crystal & symmetry & case & functional & result & experimental value \\
\hline
NaYV2O6 & Pmn21 & - & PBE+U & a 7.692 Å; unit cell dimension b 5.488 Å; unit cell dimension c 5.243 Å & - \\
CdHgSe2 & P3m1 & +0.5% biaxial strain in the (0001) plane & r2SCAN & a 4.385 Å; unit cell dimension c 7.084 Å; D_calc 6.630 g/cm^3; mean distance to the closest neighbouring atom 2.672 Å; shortest Se–neighbor distance in the first coordination shell 2.665 Å; first-shell Se bond distance (max.) 2.690 Å & - \\
TiO2-II & Pbcn & -0.8% uniaxial strain parallel to [001] & PBEsol & a 4.557 Å; unit cell dimension b 5.509 Å; unit cell dimension c 4.847 Å; D_calc 4.360 g/cm^3; mean distance to the closest neighbouring atom 1.869 Å; shortest O–neighbor distance in the first coordination shell 1.869 Å & TiO2 (Pbcn): a = 4.531, b = 5.501, c = 4.906 Å (powder, on the paper's own axes); unstrained TiO2 (α-PbO2 type, Pbcn): density 4350 kg/m³ (theoretical density from unit cell) \\
Pb3SnRu2O9 & P4/mmm & - & PBEsol & a 3.987 Å; unit cell dimension c 11.94 Å; D_calc 9.505 g/cm^3; mean distance to the closest neighbouring atom 2.132 Å; shortest Ru–neighbor distance in the first coordination shell 1.929 Å; first-shell Ru bond distance (max.) 1.993 Å & - \\
PbSnGe2Si16 & Pm & +1.5% (001) biaxial strain & PBE & a 6.933 Å; unit cell dimension b 4.063 Å; unit cell dimension c 16.32 Å; D_calc 3.357 g/cm^3; mean distance to the closest neighbouring atom 2.401 Å; shortest Ge–neighbor distance in the first coordination shell 2.430 Å & - \\
cubic Ti2MnO4 & - & - & r2SCAN & a 8.567 Å; D_calc 4.535 g/cm^3; mean distance to the closest neighbouring atom 2.023 Å & a = 8.6 Å (spinel, powder), density 4.48 g/cm³ (spinel, X-ray density) \\
VGaCsO4 & Imm2 & - & PBE+U & a 5.768 Å; unit cell dimension b 9.281 Å; unit cell dimension c 10.43 Å & - \\
Sn2Ge2SSe3 & Pm & -2.4% uniaxial strain parallel to [100] & rev-vdW-DF2 & a 4.262 Å; unit cell dimension b 4.058 Å; unit cell dimension c 11.41 Å; D_calc 5.483 g/cm^3; mean distance to the closest neighbouring atom 2.609 Å; shortest Ge–neighbor distance in the first coordination shell 2.435 Å & - \\
Ga2In4P3As3 & Cm & -2% uniaxial strain parallel to [001] & r2SCAN & a 13.77 Å; unit cell dimension b 4.160 Å; unit cell dimension c 11.51 Å; D_calc 5.086 g/cm^3; mean distance to the closest neighbouring atom 2.456 Å; shortest P–neighbor distance in the first coordination shell 2.359 Å & - \\
Sn5SSe2Te2 & Imm2 & +3% (100) biaxial strain & PBEsol & a 4.189 Å; unit cell dimension b 6.257 Å; unit cell dimension c 22.01 Å; D_calc 5.981 g/cm^3; mean distance to the closest neighbouring atom 2.915 Å; shortest S–neighbor distance in the first coordination shell 2.791 Å & - \\
PbSn2Si & Pmm2 & - & PBE & a 4.521 Å; unit cell dimension b 4.587 Å; unit cell dimension c 6.535 Å; D_calc 5.792 g/cm^3; mean distance to the closest neighbouring atom 2.748 Å; shortest Si–neighbor distance in the first coordination shell 2.690 Å & - \\
AlGa2ScN4 & P-42m & - & PBE & a 4.622 Å; unit cell dimension c 4.557 Å; D_calc 4.560 g/cm^3; mean distance to the closest neighbouring atom 1.958 Å & - \\
Sn2GeSi5 & Pm & +3% (100) biaxial strain & r2SCAN & a 6.974 Å; unit cell dimension b 4.184 Å; unit cell dimension c 7.277 Å; D_calc 3.758 g/cm^3; mean distance to the closest neighbouring atom 2.460 Å; shortest Si–neighbor distance in the first coordination shell 2.385 Å & - \\
CrPtNa2F7 & Cc & - & PBE+U & a 13.03 Å; unit cell dimension b 7.817 Å; unit cell dimension c 7.442 Å; β angle of the conventional unit cell 124.8 ° & - \\
NiFeO2 & C2/m & - & PBEsol & a 5.349 Å; unit cell dimension b 2.841 Å; unit cell dimension c 4.990 Å; D_calc 6.704 g/cm^3; mean distance to the closest neighbouring atom 2.060 Å; β angle of the conventional unit cell 106.8 ° & - \\
rhombohedral TiBaO3 & - & -1.2% (0001) biaxial strain & PBE & a 5.657 Å; unit cell dimension c 7.088 Å; D_calc 5.914 g/cm^3; mean distance to the closest neighbouring atom 2.060 Å; shortest Ba–neighbor distance in the first coordination shell 2.785 Å; first-shell Ba bond distance (max.) 2.962 Å & unstrained TiBaO3 (R3m): a = 5.655, c = 6.953 Å (diffraction); unstrained TiBaO3 (perovskite, P4mm): density 6 g/cm³ (approximate) \\
Al2BiLaO6 & R32 & at a pressure of 7.5 GPa & PBEsol & a 5.288 Å; D_calc 7.979 g/cm^3; mean distance to the closest neighbouring atom 1.984 Å; average of the 6 shortest interatomic distances from the Al site 1.878 Å & - \\
Mo4STe7 & P3m1 & - & rev-vdW-DF2 & a 3.487 Å; unit cell dimension c 27.68 Å; D_calc 7.459 g/cm^3; mean distance to the closest neighbouring atom 2.682 Å & - \\
MoCr2O6 & Aea2 & - & PBE+U & a 5.392 Å; unit cell dimension b 15.57 Å; unit cell dimension c 5.421 Å & - \\
MoW2Ge3Si3 & I4mm & - & r2SCAN & a 3.267 Å; unit cell dimension c 24.01 Å; D_calc 9.925 g/cm^3; mean distance to the closest neighbouring atom 2.611 Å & - \\
FeBi2ScO6 & R3 & - & PBEsol & a 5.644 Å; unit cell dimension c 14.07 Å; D_calc 7.891 g/cm^3; mean distance to the closest neighbouring atom 2.060 Å; shortest Sc–neighbor distance in the first coordination shell 2.039 Å; first-shell Sc bond distance (max.) 2.181 Å & - \\
ZrHfSr2O6 & P4/mcc & -0.75% (001) biaxial strain & PBE & a 5.756 Å; unit cell dimension c 8.405 Å; D_calc 6.452 g/cm^3; mean distance to the closest neighbouring atom 2.195 Å; shortest Zr–neighbor distance in the first coordination shell 2.096 Å; first-shell Zr bond distance (max.) 2.101 Å & - \\
GaIn5As6 & Cm & - & r2SCAN & a 22.18 Å; unit cell dimension b 4.271 Å; unit cell dimension c 7.395 Å; D_calc 5.498 g/cm^3; mean distance to the closest neighbouring atom 2.580 Å; β angle of the conventional unit cell 109.5 ° & - \\
Ni3Mn4LiO12 & R-3 & - & PBE+U & a 10.33 Å; unit cell dimension c 6.311 Å & - \\